With r2SCAN, we obtain for Mg₂TaN₃ (space group C2/m) a ρ of 7.23 g/cm³, an energy above the convex hull of competing phases of -205 meV/atom and an atomisation energy per atom of 5.61 eV/atom.

Calculations on Li₆BeO₄ (space group P6₃mc) with r2SCAN, Reuss's bound at 300 K yield a r2SCAN Reuss-averaged bulk modulus at 300 K of 87.9 GPa.

Calculations on KAcS₂ (space group Fd3̄m) with r2SCAN+rVV10 yield a heat of formation of -2.2 eV/atom.

Calculations on SnGeSi₄ (space group R3̄m) with HSE06 yield a calculated direct band gap of 0.70 eV.

Calculations on Pd₄Pt₁₆As₅Se₁₁ (space group P1) with r2SCAN yield a ρ of 11.86 g/cm³, an energy above the convex hull of competing phases of 33 meV/atom, an atomisation energy per atom of 4.52 eV/atom and a Fermi-level density of states of 0.35 per eV per atom.

With r2SCAN, we obtain for Ti₂Os₂Ir₂ZnSi (space group R3̄m) a total magnetic moment per atom of 0.0 μB/atom.

With r2SCAN+rVV10, we obtain for Li₂GaB₂ (space group R3̄m) a heat of formation of -0.2 eV/atom.

Calculations on Ba2ZrTeO6 (space group Fm-3m) with r2SCAN yield an atomic volume of 15 Å^3/atom.

Calculations on Nb₂O₃N (space group Imm2) with r2SCAN yield an atomic volume of 13 Å^3/atom.

Calculations on MgTi₆N₈ (space group Fm3̄m) with r2SCAN yield a total magnetic moment per atom of 0.0 μB/atom.

With r2SCAN+U, we obtain for CuPt2SnO7 (space group P-1) a compression modulus of 177 GPa.

Calculations on the (110) surface of La3Ga5O12 (space group C2) with r2SCAN yield a surface energy σ of 0.8 J m⁻².

With r2SCAN+rVV10, we obtain for SrBiO2I (space group Pnma) a heat of formation of -2.0 eV/atom.

Calculations on HfSn3O8 (space group Cmmm) (temperature: 300) with r2SCAN yield a lattice contribution to the thermal conductivity at 300 K, maximized over direction (Boltzmann equation, r2SCAN functional) of 36.69 W/mK, an average lattice thermal conductivity κ_L at 300 K without isotope scattering (Boltzmann transport equation, r2SCAN) of 30.51 W/mK, a r2SCAN BTE 4ph share of heat-carrying phonon scattering at T = 300 K of 3.8 %, a r2SCAN BTE mean free path Λ_50 at 50% thermal conductivity accumulation at 300 K of 84.6 nm, an a-axis lattice thermal conductivity at 300 K (r2SCAN, phonon BTE) of 27.00 W/mK and a κ_ph(300 K) parallel to b from the Peierls–Boltzmann equation at the r²SCAN level of 25.09 W/mK.

With r2SCAN, we obtain for an AlSbO₄(010) slab (space group P2/c) a surface energy σ of 1.6 J m⁻².

With HSE06 with spin-orbit coupling where it matters, averaged at 300 K, over all directions, we obtain for CdSn₂I₆ (space group C2/m) an avg. m_h* at the HSE06 level of 1.19 m_e.

Calculations on a Na₂LiBe₂F₇(101) slab (space group P4̄2₁m) with r2SCAN yield a surface energy σ of 0.4 J m⁻².

With r2SCAN+rVV10, we obtain for the (10-12) surface of SrCaAg2As2 (space group P-3m1) a surface energy σ of 0.9 J m⁻².

With r2SCAN, we obtain for CdSiAs2 (space group Pna21) a heat of formation of -0.2 eV/atom. Experiment gives CdSiAs2 (I-42d) a formation enthalpy of -74.5 kJ/mol.

Calculations on a BiSiSe₃(0001) slab (space group R3̄) with r2SCAN+rVV10 yield a surface energy σ of 0.1 J m⁻².

With r2SCAN, we obtain for ScAuSi (space group F4̄3m) a compression modulus of 117 GPa.

Calculations on full-Heusler Fe₂TaAl (temperature: 300, bands: hse06, carriers: electrons, doping: 19) with perturbation theory (r2SCAN) yield an AMSET input high-frequency relative permittivity of 27.4.

Calculations on CoPt (space group I4₁/amd) with r2SCAN yield an atomic volume of 13 Å^3/atom. When CoPt (P4/mmm) is measured, the volume is 13.34 Å³/atom (diffraction).

With r2SCAN, we obtain for Fe₃NiPbSb₁₂ (space group R3̄) (NM calculation) a heat of formation of 0.0 eV/atom.